Calculated properties

We ran r2SCAN+rVV10 on fcc Rh(111) covered by fcc Pt(111) and found that its ideal work of separation is 4.50 J/m^2, its minimum interfacial distance is 2.73 angstrom and its contact potential difference is 0.554 eV.
We ran r2SCAN+rVV10 on cubic GaAs(110) covered by rock-salt TmN(100) and found that its ideal work of separation is 0.593 J/m^2, its minimum interfacial distance is 2.00 angstrom and its interface dipole potential step ΔV is -1.36 eV.
We ran r2SCAN+rVV10 on cubic Dy2O3(110) covered by cubic TaIr3(110) (remark: this method failed a lab check: work of separation) and found that its ideal work of separation is 2.74 J/m^2.
We ran r2SCAN+rVV10 on hexagonal Nb3Se4(10-10) covered by fcc Ag(111), fit 2 and found that its ideal work of separation is 1.22 J/m^2, its minimum interfacial distance is 2.73 angstrom and its contact potential difference is 0.912 eV.
When the Pt2Ge/Ge(100) interface is calculated with r2SCAN, the specific interface energy γ_i is -0.139 J/m^2.
We ran r2SCAN+rVV10 with HSE06 band edges on Na(110) on YAlO3(100) (orthorhombic perovskite structure) and found that its n-type Schottky barrier is 2.23 eV.
We ran r2SCAN on a Be3Ti electrode on a-ZrO2 (remark: a learned potential made the glass) and found that its work function of the separated electrode is 3.99 eV and its work per unit area to separate the interface without relaxation is 3.69 J/m^2.
We ran r2SCAN+rVV10 on Mo(110) on MgF2(101) (rutile structure) and found that its metal–substrate distance is 2.07 angstrom.
We ran r2SCAN+rVV10 with HSE06 band edges on a MoxW1−xSe2 (x = 0.5)/MoSSe van der Waals heterostructure (remark: this method failed a lab check: barrier for holes) and found that its valence band step from Mo0.5W0.5Se2 to MoSSe is -0.160 eV.
We ran r2SCAN+rVV10 with HSE06 band edges on Pm-3m CsPbCl3(100) on F-43m ZnSe(100), fit 2 and found that its valence band step from ZnSe to CsPbCl3 is 0.129 eV and its conduction band step from ZnSe to CsPbCl3 is -0.660 eV.
When Fd-3m Si(100) on P21/c TaON(111), fit 2 is calculated with r2SCAN+rVV10, the ideal work of separation is 1.37 J/m^2, the minimum interfacial distance is 1.70 angstrom and the interface dipole potential step ΔV is -0.00747 eV.
When Fd-3m YPt2(110) on Fm-3m TiN(100) is calculated with r2SCAN+rVV10, the ideal work of separation is 1.90 J/m^2, the minimum interfacial distance is 2.18 angstrom and the contact potential difference is 1.66 eV.
We ran r2SCAN+rVV10 on orthorhombic InBr(010) covered by bcc V(100), fit 2 and found that its minimum interfacial distance is 2.57 angstrom and its interface dipole potential step ΔV is 0.452 eV.
We ran r2SCAN+rVV10 on palmierite-type Ba3P2O8(0001) covered by fcc Ag(111) and found that its minimum interfacial distance is 3.17 angstrom and its interface dipole potential step ΔV is 1.76 eV.
We ran HSE06+SOC on the junction between ZnxMg1−xSe (x = 0.75) and Hg0.3125Mg0.6875S0.9375Te0.0625, coherently strained to (001)-oriented GaAs and found that its conduction band step from Zn0.75Mg0.25Se to Hg0.3125Mg0.6875S0.9375Te0.0625 is -0.557 eV, its valence band step from Hg0.3125Mg0.6875S0.9375Te0.0625 to Zn0.75Mg0.25Se is 0.249 eV, its calculated band gap E_g of Zn0.75Mg0.25Se is 2.54 eV and its calculated band gap E_g of Hg0.3125Mg0.6875S0.9375Te0.0625 is 2.24 eV.
When the Ga/InGaP2(110) interface is calculated with r2SCAN with HSE06 band edges (remark: this method failed a lab check: a barrier's change between two contacts on one III–V crystal; this method failed a lab check: a barrier's change between two nitrides or other such compounds on Si or Ge), the n-type Schottky barrier is 0.977 eV and the p-type Schottky barrier is 0.756 eV.
When hexagonal La10Si8O3(10-10) covered by fcc Pt(111) is calculated with r2SCAN+rVV10, the ideal work of separation is 3.89 J/m^2, the minimum interfacial distance is 2.34 angstrom and the contact potential difference is 2.73 eV.
When cubic In2O3(110) covered by fcc Cu(110) is calculated with r2SCAN+rVV10 (remark: this method failed a lab check: work of separation), the ideal work of separation is 2.05 J/m^2.
When perovskite Ti3AlC(100) covered by cubic SrMg(100) is calculated with r2SCAN+rVV10, the ideal work of separation is 1.99 J/m^2, the minimum interfacial distance is 2.12 angstrom and the contact potential difference is -0.929 eV.
We ran r2SCAN+rVV10 with HSE06 band edges on SiO2(100) [P4_12_12] on orthorhombic Ba2ZnSb2(010), fit 2 and found that its valence band step from Ba2ZnSb2 to SiO2 is -5.31 eV and its conduction band step from Ba2ZnSb2 to SiO2 is 1.63 eV.
We ran r2SCAN+rVV10 with HSE06 band edges on the cubic LaPd3(110)/rhombohedral Sr3P2O8(01-12) contact, fit 2 (remark: this method failed a lab check: a barrier's change between two metals on one substrate) and found that its n-type Schottky barrier is 2.91 eV and its p-type Schottky barrier is 4.62 eV.
We ran HSE06+SOC on the junction between AlxGa1−xN (x = 0.3125) and AlxGa1−xN (x = 0.125), coherently strained to (0001)-oriented ZnO and found that its conduction band step from Al0.3125Ga0.6875N to Al0.125Ga0.875N is -0.204 eV, its calculated band gap E_g of Al0.3125Ga0.6875N is 3.55 eV and its calculated band gap E_g of Al0.125Ga0.875N is 3.25 eV.
We ran r2SCAN+rVV10 on rhombohedral B(01-12) covered by rhombohedral Al2O3(01-12) and found that its ideal work of separation is 2.80 J/m^2, its minimum interfacial distance is 1.48 angstrom and its interface dipole potential step ΔV is -1.94 eV.
When CrB-type TaB is calculated with r2SCAN, the average volume per atom is 11.2 Å³/atom. When it is measured, the volume is 11.21 Å³/atom (diffraction).